Calculated properties

- rhombohedral potassium niobium oxide (KNbO₃) in R3̄, #148: GGA-PBEsol V/N 15 Å^3/atom; vs observed: KNbO3 (P4mm): volume 12.98 Å³/atom (diffraction)